Calculated properties

PET-MAD-S 1.6+D3(BJ) (machine-learned potential) predicts that BaYSe2Cl (P4/mmm) has a GH of 25.86 GPa, a polycrystalline Young's modulus (Hill) of 66.09 GPa, a C11 of 111.4 GPa, a C12 of 20.36 GPa, a C13 of 14.24 GPa and a C33 of 126.7 GPa. MACE-MPA-0+D3(BJ) (machine-learned potential) gives Na3Ba3As2Bi (P-62m) a GH of 19.01 GPa, a polycrystalline Young's modulus (Hill) of 45.96 GPa, a C11 of 42.96 GPa, a C12 of 11.49 GPa, a C13 of 17.85 GPa and a C33 of 62.57 GPa. PET-OMAD-S (machine-learned potential) gives Al6In2P5As3 (P3m1) a GH of 34.78 GPa, a polycrystalline Young's modulus (Hill) of 89.91 GPa, a C11 of 121.1 GPa, a C12 of 53.31 GPa, a C13 of 39.82 GPa and a C33 of 142.6 GPa. MACE-MPA-0 (machine-learned potential) predicts that Ta4Pd (I4/m) has a GH of 51.12 GPa, a polycrystalline Young's modulus (Hill) of 142.2 GPa, a C11 of 284.3 GPa, a C12 of 184.3 GPa, a C13 of 196.0 GPa and a C33 of 247.1 GPa. PET-MAD-S 1.6 (machine-learned potential) gives BiSnTe3 (P21/m) a GH of 11.18 GPa, a polycrystalline Young's modulus (Hill) of 29.30 GPa, a Poisson's ratio (Voigt–Reuss–Hill average) of 0.310, a longitudinal wave velocity of the polycrystalline aggregate of 2.468 km s⁻¹, a transverse elastic wave velocity in the polycrystal of 1.294 km s⁻¹ and a θD^el of 131.3 K. r2SCAN predicts that chalcopyrite magnesium germanium arsenide (pressurized to 0.5 GPa) has a GH of 29.34 GPa, a polycrystalline Young's modulus (Hill) of 76.09 GPa, a C11 of 95.15 GPa, a C12 of 46.23 GPa and a C13 of 51.27 GPa. PBEsol gives AlGaBSb3 (Cm) a GH of 39.26 GPa, a polycrystalline Young's modulus (Hill) of 97.92 GPa, a Poisson's ratio (Voigt–Reuss–Hill average) of 0.247, a Vickers hardness HV from an empirical formula of 5.929 GPa, a longitudinal wave velocity of the polycrystalline aggregate of 4.702 km s⁻¹ and a transverse elastic wave velocity in the polycrystal of 2.726 km s⁻¹. MACE-MPA-0 (machine-learned potential) gives BiPbAu (Fddd) a GH of 8.71 GPa, a polycrystalline Young's modulus (Hill) of 24.82 GPa, a structural energy difference relative to the P3m1 form of 2.92 meV per atom, a Poisson's ratio (Voigt–Reuss–Hill average) of 0.425, a longitudinal wave velocity of the polycrystalline aggregate of 2.308 km s⁻¹ and a transverse elastic wave velocity in the polycrystal of 0.831 km s⁻¹. r2SCAN predicts that Lu3O4Br (P4/mmm) (remark: doubtful: the cell is unstable against strain in DFT) has a GH of 26.52 GPa, a polycrystalline Young's modulus (Hill) of 70.21 GPa, a C11 of 199.0 GPa, a C12 of 69.97 GPa, a C13 of 13.21 GPa and a C33 of 83.50 GPa. PBEsol gives In2Ga2PSb3 (P-4m2) (on the lattice of In2Al2PSb3) a GH of 27.23 GPa, a polycrystalline Young's modulus (Hill) of 68.98 GPa, a C11 of 89.87 GPa, a C12 of 21.20 GPa, a C13 of 36.60 GPa and a C33 of 75.13 GPa. PBEsol gives CoPbF4 (C2/m) a GH of 19.60 GPa, a polycrystalline Young's modulus (Hill) of 51.22 GPa, a largest atomic spin magnetic moment of 2.656 μ_B, a Poisson's ratio (Voigt–Reuss–Hill average) of 0.307, a longitudinal wave velocity of the polycrystalline aggregate of 3.332 km s⁻¹ and a transverse elastic wave velocity in the polycrystal of 1.760 km s⁻¹. PET-OMat-S (machine-learned potential) gives GaAg5As (P4/mmm) a GH of 17.45 GPa, a polycrystalline Young's modulus (Hill) of 48.41 GPa, a C11 of 98.69 GPa, a C12 of 44.81 GPa, a C13 of 68.88 GPa and a C33 of 83.06 GPa. PBEsol gives CdH12TeO9 (R3) (on the lattice of MgH12TeO9) a GH of 13.77 GPa, a polycrystalline Young's modulus (Hill) of 38.18 GPa, a C11 of 90.39 GPa, a C12 of 57.82 GPa and a C13 of 34.10 GPa. r2SCAN gives ZrLi2Rb2Se4 (C222) a GH of 9.79 GPa, a polycrystalline Young's modulus (Hill) of 24.64 GPa, a Poisson's ratio (Voigt–Reuss–Hill average) of 0.259, a longitudinal wave velocity of the polycrystalline aggregate of 2.886 km s⁻¹ and a transverse elastic wave velocity in the polycrystal of 1.647 km s⁻¹. PBEsol gives B1 potassium chloride a GH of 9.98 GPa, a polycrystalline Young's modulus (Hill) of 25.40 GPa, a C11 of 43.60 GPa, a C12 of 6.12 GPa and a C44 of 6.36 GPa. In the lab, KCl (Fm-3m) shows a shear modulus of 10.2 GPa (polycrystal, 99% dense), a Young's modulus of 24 GPa (298 K, forged single crystal), a C11 of 39.8 GPa (rock-salt, single crystal, 293 K), a C12 of 7.11 GPa (cubic, single crystal, 298 K) and a C44 of 6.29 GPa (single crystal, 300 K). PET-OMat-S (machine-learned potential) gives Cr8N (P42/mnm) a GH of 106.7 GPa, a polycrystalline Young's modulus (Hill) of 273.2 GPa, a C11 of 348.0 GPa, a C12 of 164.0 GPa, a C13 of 118.0 GPa and a C33 of 371.2 GPa. PET-MAD-S 1.6 (machine-learned potential) gives Li2MgSiS4 (Aem2) a GH of 16.38 GPa, a polycrystalline Young's modulus (Hill) of 42.65 GPa, a highest Γ-point phonon frequency of the simulation cell of 607.6 cm^-1, a ΔE vs. I-42m order of 149.5 meV per atom, a Poisson's ratio (Voigt–Reuss–Hill average) of 0.301 and a longitudinal wave velocity of the polycrystalline aggregate of 5.416 km s⁻¹. r2SCAN gives Nb2Rh2AlSb (I-42d) (on the lattice of Nb2Rh2InSb) a GH of 67.64 GPa, a polycrystalline Young's modulus (Hill) of 174.7 GPa, a C11 of 220.7 GPa, a C12 of 101.7 GPa and a C13 of 99.27 GPa. PET-OMat-S (machine-learned potential) gives Mn8CrVHf6 (I4/mmm) a GH of 57.79 GPa, a polycrystalline Young's modulus (Hill) of 150.4 GPa, a C11 of 197.4 GPa, a C12 of 110.3 GPa, a C13 of 68.66 GPa and a C33 of 246.5 GPa. PBEsol gives MgHgSe2 (P-4m2) a GH of 14.52 GPa, a polycrystalline Young's modulus (Hill) of 39.67 GPa, a C11 of 75.02 GPa, a C12 of 31.59 GPa and a C13 of 43.64 GPa. PBEsol predicts that HfGeO4 (hafnium germanate) (I-4m2) (lattice parameters set to TiGeO4 values) has a GH of 36.10 GPa, a polycrystalline Young's modulus (Hill) of 103.9 GPa, a C11 of 484.4 GPa, a C12 of 194.7 GPa and a C13 of 230.5 GPa. PET-OMat-S (machine-learned potential) gives Zn2Pt4Sc3 (C2/m) a GH of 33.34 GPa, a polycrystalline Young's modulus (Hill) of 91.15 GPa, a Poisson's ratio (Voigt–Reuss–Hill average) of 0.367, a longitudinal wave velocity of the polycrystalline aggregate of 3.773 km s⁻¹, a transverse elastic wave velocity in the polycrystal of 1.730 km s⁻¹ and a θD^el of 224.3 K. PET-OMAD-S (machine-learned potential) predicts that MgCd4S4Te (Imm2) has a GH of 16.47 GPa, a polycrystalline Young's modulus (Hill) of 44.92 GPa, a Poisson's ratio (Voigt–Reuss–Hill average) of 0.363, a longitudinal wave velocity of the polycrystalline aggregate of 4.057 km s⁻¹, a transverse elastic wave velocity in the polycrystal of 1.879 km s⁻¹ and a θD^el of 212.7 K. PBEsol gives AuCuK2C4 (P4/mmm) a GH of 19.00 GPa, a polycrystalline Young's modulus (Hill) of 48.98 GPa, a C11 of 29.57 GPa, a C12 of 15.40 GPa and a C13 of 1.29 GPa.